DFT results

With WC, we obtain for BaTaO3 (No. 221) (-3% biaxial strain parallel to (001), zero out-of-plane strain) a DOS within ~0.2 eV of EF of 0.211 states/eV per atom.

With MS2, we obtain for half-Heusler TaFeSb (No. 216) an electron effective mass m* of 0.34 m_e.

With PET-MAD-S 1.6 (machine-learned potential), we obtain for B4NP3 (No. 160) an isotropic shear modulus μ (Hill approximation) of 141.4 GPa, an E_Hill of 341.0 GPa, an elastic stiffness constant C11 of 352.4 GPa, an elastic stiffness constant C12 of 142.7 GPa, an elastic stiffness constant C13 of 59.93 GPa and an elastic stiffness constant C33 of 514.0 GPa.

With DFT-PBE, we obtain for Ta4C3N (No. 221) a volume per atom of 11.1 Å3/atom.

With DFT-PBE, we obtain for TiWAl6 (No. 123) a volume per atom of 15.5 Å3/atom.

With DFT-PBE, we obtain for La2Zn17 (No. 166) a volume per atom of 16.9 Å3/atom. As measured, La2Zn17 (R-3m) has a volume of 16.89 Å³/atom (diffraction).

With DFT (LDA), we obtain for In2AlP2Sb (No. 119) (under biaxial strain of -0.75% in the (001) plane) (remark: without LO-TO splitting) a highest Γ-point phonon frequency of 395 1/cm.

Calculations on Sn4S7Se (R3m) with RPBE (remark: doubtful: it includes the strain energy of another functional's geometry) yield an enthalpy of formation of -0.27 eV atom⁻¹.